Calculations on VNi [P4/mmm, tetragonal] with rSCAN (remark: doubtful: it includes the strain energy of another functional's geometry) yield an energy of formation of -0.18 eV per atom.
With DFT (PBEsol), we obtain for Fe5Co6Ga [Cmmm, orthorhombic] a bulk modulus of 213 GPa.
With PBEsol+DMFT, we obtain for MnFe2Si [Fm-3m] (+1.5% biaxial strain in the (001) plane) a largest lasting moment of a d shell in the paramagnet of 2.676 μB and a largest instantaneous moment of a d shell of 3.020 μB.
Calculations on Sc2SbSe [R-3m, rhombohedral] with BLYP yield a density of states within about 0.2 eV of the Fermi level of 0.508 states/eV per atom and a mean Fermi velocity of 4.605 10⁵ m/s.
With GW (G0W0 from r2SCAN), we obtain for Bi2Se2Te [R3m, rhombohedral] a computed band gap of 0.73 eV. As measured, Bi2Se2Te (alloy, R-3m) has a band gap of 0.25 eV (ARPES at 10-80 K).
With DFT (PBEsol), we obtain for cubic sodium tantalate a Poisson's ratio (Hill average) of 0.263, a longitudinal speed of sound in a polycrystal of 7.311 km/s, a transverse speed of sound in a polycrystal of 4.144 km/s and an elastic Debye temperature of 593.9 K.
Calculations on Mg2Sn2HgTe5 [P1, triclinic] (same cell size and shape as Cd2Sn2HgTe5) with r2SCAN meta-GGA yield a density of states within about 0.2 eV of the Fermi level of 0.271 states/eV per atom.
Calculations on Ir4Co5Ni [P-6m2, hexagonal] with r2SCAN meta-GGA yield a density of states within about 0.2 eV of the Fermi level of 0.979 states/eV per atom, a spin polarisation near the Fermi level of -17.07 % and a largest spin moment on one atom of 2.050 μB.
Calculations on Pb2Sn3O8 [C2/m, monoclinic] (same cell size and shape as Ca2Sn3O8) with r2SCAN meta-GGA yield a computed band gap of 2.40 eV.
With EAM (force field), we obtain for Co4PtNi3 [C2/m, monoclinic] (-2.25% (100) biaxial strain, out-of-plane dimension fixed) an energy relative to the unstrained cell of 16.91 meV/atom and a mean in-plane stress, positive in tension of -11.32 GPa.
Calculations on LuFeNSe [P4/mmm] with r2SCAN meta-GGA (remark: not the ground state; doubtful: the run may have ended in a false, metastable or unconverged electronic or spin state) yield a density of states within about 0.2 eV of the Fermi level of 0.704 states/eV per atom, a mean Fermi velocity of 2.457 10⁵ m/s and a spin polarisation near the Fermi level of -76.81 %.
Calculations on GeH3BrClF [Pnma, orthorhombic] with HSE06+D3(BJ) yield a mean electron mass of 2.26 electron masses.
With DFT (PBEsol), we obtain for Pd4CuAgSn2 [P4/nmm] (at 4 GPa) a volume of 15.4 Å³ per atom.
Calculations on TiMnIrNi [P42/mmc] (on the lattice of TiMnIrRu) with DFT (PBEsol) yield a net moment of 0.97 μB per atom.
With MS2, we obtain for Fe4Rh [I4/m, tetragonal] a net moment of 2.24 μB per atom. As measured, Fe0.8Rh0.2 (alloy) has a saturation moment per atom of 2.42 μB.
With DFT (PBEsol), we obtain for YAgO3 [R-3c] (on the lattice of YCuO3) a computed band gap of 0.00 eV.
With DFT (PBEsol), we obtain for NiInSn [P4mm, tetragonal] (at a pressure of 4 GPa) a computed band gap of 0.00 eV.
With PET-OMAD-S (machine-learned potential), we obtain for MgAuCl3 [R-3, rhombohedral] an elastic constant C11 of 36.05 GPa, an elastic constant C12 of 46.11 GPa, an elastic constant C13 of -2.18 GPa, an elastic constant C33 of 31.17 GPa and an elastic constant C44 of 2.08 GPa.
With WC, we obtain for Ca2BiNbO6 [C2/m, monoclinic] a mean electron mass of 0.45 electron masses.
Calculations on magnesium metagermanate [R32, rhombohedral] with r2SCAN meta-GGA yield an energy of formation of -2.28 eV per atom. In experiments on MgGeO3 (phase not stated), the formation enthalpy is -1208.3 kJ/mol (298 K).
With PET-OMat-S (machine-learned potential), we obtain for Hf3VMoC5 [Cm, monoclinic] (remark: without LO-TO splitting) a top optical phonon of 681 cm⁻¹.
With DFT-LDA, we obtain for InGa6P7 [R3, rhombohedral] (remark: doubtful: it includes the strain energy of another functional's geometry) an energy of formation of -0.36 eV per atom.
With MACE-MPA-0 (machine-learned potential), we obtain for Au4Li4Ge [I4/mmm, tetragonal] a lowest optical phonon at the zone centre (negative if imaginary) of 35.54 cm⁻¹.
Calculations on Pb3Zn3S2Se4 [Cm] with SevenNet-l3i5 (machine-learned potential) yield an energy of formation of -0.54 eV per atom.